Simulation summary

MgZn4S5 (space group I-4)
functional: r²SCAN+rVV10
bulk modulus B0: 77 GPa

Ag8ScAl7O16 (space group P1)
functional: DFT-r2SCAN
enthalpy of formation: -2.1 eV atom⁻¹

BiIn₂Te₄ (space group I4/m)
functional: r²SCAN+rVV10
remark: with most of the surface rearranged
elongation ratio of the Wulff shape: 1.26
degree of flatness of the equilibrium particle shape: 1
weighted surface energy of the Wulff shape: 0.34 J m-2
formation energy ΔEf for a 5 nm crystallite: -0.200 eV atom⁻¹
sphericity of the Wulff shape: 0.94

ReOs (101̄1) (space group P6̄m2)
functional: DFT-r2SCAN
E_surf: 3.8 J m-2

RuGa₁₅Bi₈P₈ (0 1 1) (space group P1)
functional: DFT-r2SCAN
E_surf: 0.6 J m-2

InGeSe (0001) (space group R3̄m)
functional: the study of adsorption in HSE06 (starting from r²SCAN+rVV10's structures)
remark: at this coverage
ΔE_H* (HSE06): 1.79 eV

LiCo₃Ga₄ (space group Pmmm)
functional: DFT-r2SCAN
enthalpy of formation: -0.2 eV atom⁻¹

δ-Pd₂Al₃ (101̄0)
functional: DFT-r2SCAN
E_surf: 1.6 J m-2

ReB2-type MnB₂ (101̄1) (space group P6₃/mmc)
functional: DFT-r2SCAN
E_surf: 2.8 J m-2

TiTaSb (space group I4/mmm)
functional: DFT-r2SCAN
ρ: 9.93 g/cm³
energy relative to the most stable decomposition products: 5 meV per atom
cohesive energy per atom: 5.46 eV atom⁻¹
D(EF): 0.54 per eV per atom

Y2FeAl8 (space group P4/mmm)
functional: DFT-r2SCAN
spin polarization of the current (negative for minority spin): 0.00 %
smallest principal value of the plasma frequency tensor: 3.15 eV
free-carrier plasma frequency along the direction where it is highest: 3.38 eV
ρλ figure of merit: 25.4 10⁻¹⁶ Ω m²
ρλ along the best axis: 24.4 10⁻¹⁶ Ω m²
resistivity scaling figure of merit ρ0 × λ (worst axis): 27.6 10⁻¹⁶ Ω m²

K₃GdBr₃Cl₃ (space group R3)
functional: r²SCAN+rVV10
bulk modulus B0: 16 GPa

Rh₅Te₈ (0001) (space group P3̄m1)
functional: r²SCAN+rVV10
vacuum work function: 4.9 eV

Nd₂Pd₂₁As₆ (space group Fm3̄m)
functional: DFT-r2SCAN
rigidity modulus: 34 GPa
modulus of elasticity: 94 GPa

MgRuGa (space group Cmcm)
functional: DFT-r2SCAN
calculated band-gap energy: 0.0 eV

wurtzite CdS (space group P63mc), (10-10) surface
functional: HSE06, as a correction to r²SCAN+rVV10
ionisation energy calculated with HSE06: 6.72 eV
HSE06 electron affinity: 4.44 eV
observed: CdS (P63mc): ionisation energy = 7.26 eV (photoemission), electron affinity = 4.5 eV